Calculated properties

r2SCAN+rVV10 run on HgCdTeS (R3m) finished: minimum Hg–S interatomic distance = 2.55 Å, minimum Cd–S interatomic distance = 2.61 Å, minimum Hg–Te interatomic distance = 2.77 Å
r2SCAN+rVV10 run on barium copper telluride BaCu2Te2 (#139) (remark: has imaginary modes; without LO-TO splitting) finished: highest Γ-point phonon frequency = 143 cm-1
r2SCAN + SOC run on Ag2SnTeS2 (Cmc21) (remark: The undoped crystal's own electrons and holes change the coefficient by 10 μV/K or more up to 10¹⁸ per cm³ at 600 K and up to 10¹⁹ at 900 K, and the second set's often at heavier doping and lower temperature too. Those values, of which some even have their sign reversed, hang on the gap, and on giving electrons and holes the same relaxation time. r2SCAN usually makes a gap too narrow. HSE06 gives these bands a gap of 1.06 eV) finished: intrinsic electrical conductivity in the a direction divided by the relaxation time at 300 K = 4e-05 ×10¹⁸ per Ω m s, intrinsic electrical conductivity in the a direction divided by the relaxation time at 600 K = 0.020 ×10¹⁸ per Ω m s, intrinsic electrical conductivity in the a direction divided by the relaxation time at 900 K = 0.20 ×10¹⁸ per Ω m s, conductivity-to-relaxation-time ratio (undoped, b direction, 300 K) = 5.4e-05 ×10¹⁸ per Ω m s, conductivity-to-relaxation-time ratio (undoped, b direction, 600 K) = 0.027 ×10¹⁸ per Ω m s, conductivity-to-relaxation-time ratio (undoped, b direction, 900 K) = 0.26 ×10¹⁸ per Ω m s
r2SCAN and PBEsol+U run on MnMoN2 (Pbcm) finished: frequency of the most intense IR-active phonon = 529 cm-1, absolute infrared intensity of the most intense band = 439 km/mol, total infrared absorption intensity = 1920 km/mol, max. polar LO freq. = 667 cm-1
HSE06 + SOC run on Al2SrSi2O8 (#165), p-type carriers finished: Seebeck coefficient S at T = 900 K and doping concentration 1e+18 cm⁻³ = 802 uV/K, Seebeck coefficient S at T = 900 K and doping concentration 1e+19 cm⁻³ = 604 uV/K, Seebeck coefficient S at T = 900 K and doping concentration 1e+20 cm⁻³ = 406 uV/K, Seebeck coefficient S at T = 900 K and doping concentration 1e+21 cm⁻³ = 210 uV/K
r2SCAN+rVV10 and r2SCAN run on orthorhombic Bi2Se3 (#62) finished: main Raman peak position = 164 cm-1, integrated intensity of the strongest Raman line as a percentage of the total = 55, scattering efficiency per unit path length and solid angle of the strongest Raman peak = 74000 ×10⁻⁹ per cm per sr, total Raman scattering efficiency = 140000 ×10⁻⁹ per cm per sr, directionally averaged high-frequency permittivity = 15.14 [lab value: Bi2Se3 (R-3m): electronic permittivity 29 (single crystal, in the basal plane, infrared optics)]
HSE06 + SOC run on zinc tin oxide Zn2Sn3O8 (#12), p-type carriers finished: largest ratio of power factor to scattering time at 300 K = 22 ×10¹⁰ W/(m K² s), largest ratio of power factor to scattering time at 600 K = 39 ×10¹⁰ W/(m K² s), largest ratio of power factor to scattering time at 900 K = 44 ×10¹⁰ W/(m K² s)
HSE06 + SOC run on BaSe2S (#113) finished: σ/τ (undoped, 900 K) = 9.2e-05 ×10¹⁸ per Ω m s
r2SCAN+rVV10 run on La3AlVSe7 (P63) finished: rms atomic displacement of lanthanum per Cartesian direction at 298 K = 0.099 Å, rms atomic displacement of aluminum per Cartesian direction at 298 K = 0.098 Å, rms atomic displacement of vanadium per Cartesian direction at 298 K = 0.090 Å, rms atomic displacement of selenium per Cartesian direction at 298 K = 0.096 Å
HSE06 + SOC run on orthorhombic LaS2 finished: intrinsic electrical conductivity in the a direction divided by the relaxation time at 900 K = 0.0037 ×10¹⁸ per Ω m s, conductivity-to-relaxation-time ratio (undoped, b direction, 900 K) = 0.0012 ×10¹⁸ per Ω m s, relaxation-time-normalized electrical conductivity of the undoped crystal parallel to the c axis at 900 K = 0.0030 ×10¹⁸ per Ω m s
r2SCAN run on ZnCa2AsP (#36) finished: elastic constant C11 = 134 GPa, elastic constant C12 = 38.0 GPa, elastic constant C13 = 31.0 GPa, elastic constant C22 = 95.1 GPa, elastic constant C23 = 39.1 GPa, elastic constant C33 = 64.2 GPa
r2SCAN+U run on zinc nickel iridium oxide ZnNi2IrO6 (#146) finished: rms atomic displacement of zinc per Cartesian direction at 0 K = 0.043 Å, rms atomic displacement of nickel per Cartesian direction at 0 K = 0.038 Å, rms atomic displacement of iridium per Cartesian direction at 0 K = 0.025 Å, rms atomic displacement of oxygen per Cartesian direction at 0 K = 0.053 Å
r2SCAN run on skutterudite Pt4SrGe12 finished: plasma frequency = 3.5 eV, Fermi-surface rms of the electron group velocity = 0.42 ×10⁶ m/s, DOS at EF summed over both spin channels = 0.51 per eV per atom, λe-ph = 1.04, transport electron-phonon coupling constant = 1.02, phonon energy at which the cumulative transport electron-phonon coupling reaches half its total = 13 meV [lab value: electron–phonon coupling constant 0.7 (polycrystal, by McMillan's formula, McMillan formula from Tc and calorimetric Debye temperature)]
r2SCAN run on AgCuS (Pnma) finished: minimum Cu–S interatomic distance = 2.24 Å, minimum Ag–S interatomic distance = 2.49 Å
HSE06 + SOC run on NaZn(CO3)(OH) (#7), p-type carriers finished: Seebeck coefficient S at T = 900 K and doping concentration 1e+18 cm⁻³ = 825 uV/K, Seebeck coefficient S at T = 900 K and doping concentration 1e+19 cm⁻³ = 627 uV/K, Seebeck coefficient S at T = 900 K and doping concentration 1e+20 cm⁻³ = 428 uV/K, Seebeck coefficient S at T = 900 K and doping concentration 1e+21 cm⁻³ = 230 uV/K
r2SCAN run on barium iridium oxide Ba4Ir6O19 (#197) finished: magnetic moment = 0.00 μ_B/atom
r2SCAN run on pyrochlore Ru2Tm2O7, T = 300 K finished: phonon frequency below which 50% of the heat is carried for a grain size of 100 nm = 60 cm-1, phonon frequency below which 90% of the heat is carried for a grain size of 100 nm = 267 cm-1
PBEsol + SOC run on lanthanum tantalum nitride La3Ta2N6 (#139) finished: intrinsic resistivity at 300 K = 77.0 μΩ·cm
HSE06 + SOC run on Sn2Zn2As3P (#5), electrons as charge carriers finished: Seebeck coefficient S at T = 300 K and doping concentration 1e+18 cm⁻³ = -160 uV/K, Seebeck coefficient S at T = 300 K and doping concentration 1e+19 cm⁻³ = -50 uV/K, Seebeck coefficient S at T = 300 K and doping concentration 1e+20 cm⁻³ = -69 uV/K
r2SCAN+rVV10 and HSE06 run on Eu4OCl6 (P63mc) (remark: signs depend on the cell's orientation) finished: piezoelectric matrix element e15 (stress-charge form) = 0.06 C m⁻², piezoelectric matrix element e31 (stress-charge form) = 0.07 C m⁻², piezoelectric matrix element e33 (stress-charge form) = -0.22 C m⁻²
r2SCAN+U run on PtMnTeO6 (#163) finished: magnetic moment = 0.00 μ_B/atom
r2SCAN run on beta-AlLi5O4, T = 300 K finished: median mean free path of heat-carrying phonons = 25 nm, median group velocity of heat-carrying phonons = 4.6 km s⁻¹, median lifetime of heat-carrying phonons = 4.5 ps
r2SCAN run on barium niobium fluoride Ba3NbF10 (#63) finished: phonon cutoff frequency = 553 cm-1, zone-center wavenumber νLO of the highest longitudinal mode = 553 cm-1, centroid of the phonon DOS = 236 cm-1, Debye temperature from the first moment of the phonon density of states = 453 K, maximum phonon gap width Δω_max = 0 cm-1, zero-point vibrational energy = 43.9 meV atom⁻¹
r2SCAN run on copper silicide Cu7Si (#225) finished: intrinsic resistivity at 300 K = 6.4 μΩ·cm
r2SCAN run on Ag2BaGeS4 (#121) (remark: signs depend on the cell's orientation) finished: Pockels tensor component r41 (electronic part) = 1.06 pm/V, Pockels tensor component r63 (electronic part) = 0.88 pm/V
HSE06 + SOC run on barium platinum oxide Ba2PtO3 (#71), p-type carriers finished: Seebeck coefficient S at T = 600 K and doping concentration 1e+18 cm⁻³ = 714 uV/K, Seebeck coefficient S at T = 600 K and doping concentration 1e+19 cm⁻³ = 516 uV/K, Seebeck coefficient S at T = 600 K and doping concentration 1e+20 cm⁻³ = 319 uV/K, Seebeck coefficient S at T = 600 K and doping concentration 1e+21 cm⁻³ = 138 uV/K
r2SCAN+U run on orthorhombic MnNaO2, T = 600 K finished: cubic anharmonic force as a percentage of the harmonic force at classical thermal displacements = 22, percentage of the inverse lifetime of heat-carrying phonons due to four-phonon collisions = 26, off-diagonal contribution to lattice thermal conductivity in percent = 10
r2SCAN+rVV10 run on Tl6SeI4 (#128) finished: phonon cutoff frequency = 144 cm-1, zone-center wavenumber νLO of the highest longitudinal mode = 141 cm-1, centroid of the phonon DOS = 56 cm-1, Debye temperature from the first moment of the phonon density of states = 107 K, maximum phonon gap width Δω_max = 22 cm-1, zero-point vibrational energy = 10.4 meV atom⁻¹
r2SCAN run on CsV3O6(SeO3)2 (P63) finished: mean Cs on-site force constant = 30 N/m, mean V on-site force constant = 593 N/m, mean Se on-site force constant = 522 N/m, mean O on-site force constant = 250 N/m
r2SCAN + SOC run on Mg4P6N12S (#217), electrons as charge carriers finished: Seebeck coefficient S at T = 900 K and doping concentration 1e+18 cm⁻³ = -548 uV/K, Seebeck coefficient S at T = 900 K and doping concentration 1e+19 cm⁻³ = -351 uV/K, Seebeck coefficient S at T = 900 K and doping concentration 1e+20 cm⁻³ = -169 uV/K, Seebeck coefficient S at T = 900 K and doping concentration 1e+21 cm⁻³ = -79 uV/K
r2SCAN+rVV10 and r2SCAN run on half-Heusler BiPdLa finished: elastic constant C11 = 142 GPa, elastic constant C12 = 49.3 GPa, elastic constant C44 = 30.9 GPa
r2SCAN run on TaMgLaCaO6 (#7) (remark: without LO-TO splitting) finished: highest Γ-point phonon frequency = 777 cm-1